{"compound": "Al4As3P", "space_group": "P-43m", "method": "GFN1-xTB (tight binding)", "shear modulus (Hill average) [GPa]": 30.46, "Young's modulus (Hill average) [GPa]": 79.59, "highest zone-centre vibration of the computed cell [cm⁻¹]": 386.3, "energy of mixing from AlAs and AlP in the F-43m structure [meV/atom]": -20.07, "Poisson's ratio (Hill average)": 0.306, "Vickers hardness (empirical estimate) [GPa]": 4.600}
{"compound": "InGaScAlO6", "space_group": "Cm", "method": "MACE-MPA-0 (machine-learned potential)", "shear modulus (Hill average) [GPa]": 65.16, "Young's modulus (Hill average) [GPa]": 169.4, "highest zone-centre vibration of the computed cell [cm⁻¹]": 729.0, "energy of mixing from InGaAl2O6 and InGaSc2O6 in the Cm structure [meV/atom]": -46.83, "Poisson's ratio (Hill average)": 0.300, "longitudinal speed of sound in a polycrystal [km/s]": 6.889}
{"compound": "TaW3Mo intermetallic", "space_group": "Fmm2", "method": "EAM (force field)", "shear modulus (Hill average) [GPa]": 127.2, "Young's modulus (Hill average) [GPa]": 330.8, "Poisson's ratio (Hill average)": 0.300, "longitudinal speed of sound in a polycrystal [km/s]": 5.116, "transverse speed of sound in a polycrystal [km/s]": 2.735, "elastic Debye temperature [K]": 359.6}
{"compound": "WMoN2 (tungsten molybdenum nitride)", "space_group": "P3m1", "method": "PET-OMAD-S (machine-learned potential)", "shear modulus (Hill average) [GPa]": 64.70, "Young's modulus (Hill average) [GPa]": 179.9, "elastic constant C11 [GPa]": 306.1, "elastic constant C12 [GPa]": 197.8, "elastic constant C13 [GPa]": 255.9, "elastic constant C33 [GPa]": 619.2}
{"compound": "SnGeSi6O16", "space_group": "Fmmm", "method": "SevenNet-l3i5 (machine-learned potential)", "shear modulus (Hill average) [GPa]": 156.9, "Young's modulus (Hill average) [GPa]": 393.3, "highest zone-centre vibration of the computed cell [cm⁻¹]": 902.5, "energy of mixing from GeSi3O8 and SnSi3O8 in the Pmmm structure [meV/atom]": 0.733}
{"compound": "InGaBi2 intermetallic", "space_group": "P3m1", "method": "PET-OMAD-S (machine-learned potential)", "shear modulus (Hill average) [GPa]": 14.47, "Young's modulus (Hill average) [GPa]": 38.31, "elastic constant C11 [GPa]": 55.25, "elastic constant C12 [GPa]": 30.00, "elastic constant C13 [GPa]": 21.16, "elastic constant C33 [GPa]": 71.62}
{"compound": "3C-SiC", "space_group": "F-43m", "method": "DFT-LDA", "shear modulus (Hill average) [GPa]": 189.3, "Young's modulus (Hill average) [GPa]": 444.5, "elastic constant C11 [GPa]": 397.6, "elastic constant C12 [GPa]": 142.4, "elastic constant C44 [GPa]": 246.5, "Poisson's ratio (Hill average)": 0.174, "expt.": "shear modulus 168.3 GPa (β, cubic), Young's modulus 450 GPa (polycrystal, CVD, average of commercial grades), C11 390 GPa (cubic), C12 142 GPa (β, single crystal, 298 K), C44 256 GPa (β, single crystal, 298 K), Poisson's ratio 0.17 (β)"}
{"compound": "rock-salt PbTe", "method": "DFT (PBE)", "shear modulus (Hill average) [GPa]": 24.05, "Young's modulus (Hill average) [GPa]": 59.89, "elastic constant C11 [GPa]": 105.3, "elastic constant C12 [GPa]": 6.08, "elastic constant C44 [GPa]": 14.12, "Poisson's ratio (Hill average)": 0.245, "expt.": "shear modulus 23.1 GPa, Young's modulus 56 GPa (cubic, polycrystal, 293 K), C11 107.2 GPa (altaite, 298 K), C12 7 GPa (single crystal, 300 K), C44 13.43 GPa (altaite, 298 K), Poisson's ratio 0.256 (isotropic average of measured elastic constants)"}
{"compound": "Sr4Li4Al3Sn intermetallic", "space_group": "P3m1", "method": "SevenNet-l3i5 (machine-learned potential)", "shear modulus (Hill average) [GPa]": 12.90, "Young's modulus (Hill average) [GPa]": 32.65, "highest zone-centre vibration of the computed cell [cm⁻¹]": 284.6, "Poisson's ratio (Hill average)": 0.266, "longitudinal speed of sound in a polycrystal [km/s]": 3.783, "transverse speed of sound in a polycrystal [km/s]": 2.138}
{"compound": "SnGeSb4Te8", "space_group": "Cm", "method": "PET-OMat-S+D3(BJ) (machine-learned potential)", "shear modulus (Hill average) [GPa]": 18.02, "Young's modulus (Hill average) [GPa]": 47.06}
{"compound": "zinc-blende SiGe", "method": "revPBE", "shear modulus (Hill average) [GPa]": 57.92, "Young's modulus (Hill average) [GPa]": 138.1, "elastic constant C11 [GPa]": 132.4, "elastic constant C12 [GPa]": 45.84, "elastic constant C44 [GPa]": 70.38, "Poisson's ratio (Hill average)": 0.192}
{"compound": "Fe3Mo intermetallic", "space_group": "Fm-3m", "method": "EAM (force field)", "shear modulus (Hill average) [GPa]": 87.96, "Young's modulus (Hill average) [GPa]": 231.2, "highest zone-centre vibration of the computed cell [cm⁻¹]": 260.4, "energy of mixing from Mo and Fe in the Im-3m structure [meV/atom]": -22.18, "Poisson's ratio (Hill average)": 0.314}